- Al4 S1 Se2 Te1 [P3m1]: PBE+D3(BJ) theoretical density 3.521 g/cm3, average nearest-neighbor distance 2.470 Å, length of lattice vector a 3.770 Å, lattice parameter c 32.61 Å, avg. NN distance at the Al site (4 neighbors) 2.498 Å
- Al1 In1 N3 Sc1 [Imm2]: AM05 hole effective mass (harmonic mean over directions) 0.502 m0
- cubic boron monophosphide: PBE+D3(BJ) (remark: without LO-TO splitting) highest phonon wavenumber at q = 0 (without LO–TO splitting) 835 cm^-1; vs expt.: highest zone-centre phonon 794 cm⁻¹ (zinc blende, 300 K, Raman scattering)
- Ga1 In1 Se2 [R3m]: GW (G0W0 from PBEsol) calculated direct gap E_g,dir 1.052 eV
- Al4 As2 Bi1 Sb1 [R3m]: r²SCAN+D4 formation energy from the elements -0.3 eV per atom
- Hf1 Mg4 S8 Ti1 [P2221]: MACE-MPA-0+D3(BJ) (machine-learned potential) volume 20 A^3/atom
- α-cristobalite SiO2 [P41212], +1% biaxial strain in the (100) plane: non-SCC DFTB (tight binding) ΔE vs. the undeformed cell 0.397 meV/atom, average in-plane normal stress (+ tensile, − compressive) 0.476 GPa
- Ag3 Au3 In2 Sn1 [P3m1]: DFT-LDA volume 21 A^3/atom
- As1 Ga4 Sb3 [Cm], at a pressure of 0.5 GPa: r²SCAN longest As bond length in the first coordination shell 2.529 Å, (V − V_0)/V_0 -0.854 %
- Ge1 Li2 O6 W1 [R-3]: r²SCAN calculated band gap E_g 3.0 eV
- B2 nickel monoaluminide [Pm-3m], at a pressure of 8 GPa: WC near-Fermi-level density of states (DOS, window half-width ≈ 0.2 eV) 0.392 states/eV per atom, avg. Fermi velocity v_F 7.607 10⁵ m/s
- Zn2SSe [P-4m2]: GGA-PBEsol (remark: doubtful: it includes the strain energy of another functional's geometry) formation energy from the elements -0.7 eV per atom
- C5 Nb1 Si5 Sn1 [Pm]: SevenNet-l3i5 (machine-learned potential) modulus of rigidity (Hill average) 53.25 GPa, Young's modulus (Voigt–Reuss–Hill average) 137.9 GPa
- Mg2 S3 Zn1 [P3m1]: MACE-MPA-0 (machine-learned potential) volume 22 A^3/atom
- alpha-disodium disulfide [P-62m], -2% biaxial strain parallel to (0001): GLLB-SC calculated band gap E_g 2.1 eV
- Ga3ScO6 [Cm], at 4 GPa: optB88-vdW (remark: doubtful) hole effective mass (harmonic mean over directions) 4.052 m0